Simulation summary

Formula & Space group & Case & Theory & Remark & Result & measured \\
\hline
Hf$_{2}$ZrTiN$_{4}$ & P$\bar{6}$m2 & - & PET-MAD-S 1.6 (machine-learned potential) & - & elastic constant C44 150.1 GPa; Poisson's ratio (Hill average) 0.195; longitudinal speed of sound in a polycrystal 6.766 km/s; transverse speed of sound in a polycrystal 4.163 km/s; elastic Debye temperature 612.3 K & - \\
Ba2ScO3 & Immm & -0.75% uniaxial strain along [001] & HSE06 & - & theoretical band gap 0.0 eV & - \\
LaRhAs & I4$_{1}$md & - & SCAN+rVV10 & - & volume 22 Å³/atom & volume = 21.84 Å³/atom (diffraction) \\
antiperovskite Sr$_{3}$NSb & Pm$\bar{3}$m & - & PBEsol & - & mean lattice thermal conductivity at 300 K 2.588 W/(m K); mean lattice thermal conductivity at 300 K with a single isotope of each element 2.596 W/(m K) & - \\
Cu3AsS4 & P-43m & +2.4% biaxial strain in the (001) plane & PBEsol+D3 & - & density of states within about 0.2 eV of the Fermi level 0.309 states/eV per atom; energy relative to the unstrained cell 5.051 meV/atom; mean in-plane stress, positive in tension 1.920 GPa & - \\
Rb$_{5}$CuSbAs & R3m & - & LDA & - & theoretical band gap 0.3 eV & - \\
GeSi$_{7}$ & I$\bar{4}$2m & +3% biaxial strain in the (001) plane, other dimensions held & Tersoff (force field) & - & energy relative to the unstrained cell 22.83 meV/atom; mean in-plane stress, positive in tension 5.633 GPa & - \\
BeZn3S2Se2 & Pm & - & MGGAC & - & hole mass (harmonic mean over directions) 0.484 m_e & - \\
MgMn$_{6}$Se$_{5}$Te$_{2}$ & R3m & on the lattice of MgZn6Se5Te2 & HSE06 & - & magnetic moment 2.1 μB/atom & - \\
CaFeCoP$_{2}$ & I$\bar{4}$m2 & on the lattice of BaFeCoP2 & HSE12s & - & density of states within about 0.2 eV of the Fermi level 0.280 states/eV per atom & - \\
HfAu$_{6}$Ga & P4/mmm & - & LAK & doubtful: it includes the strain energy of another functional's geometry & formation energy -0.1 eV/atom & - \\
CdZrPbO5 & P-1 & - & BLYP & doubtful: it includes the strain energy of another functional's geometry & formation energy -1.9 eV/atom & - \\
HfSe & I4$_{1}$md & on the lattice of HfS & optB86b-vdW & without LO-TO splitting & highest zone-center phonon 279 cm-1 & - \\
NaRbO$_{2}$ & Imm2 & - & HSE06 & - & formation energy -1.0 eV/atom & - \\
BeZn$_{3}$S$_{4}$ & Amm2 & - & PBEsol & - & transverse speed of sound in a polycrystal 3.191 km/s; elastic Debye temperature 405.3 K & - \\
1T-palladium diselenide & P$\bar{3}$m1 & -2% uniaxial strain along [0001] & HSE06 & - & volume 20 Å³/atom & unstrained PdSe2 (Pbca): volume = 21.20 Å³/atom (diffraction) \\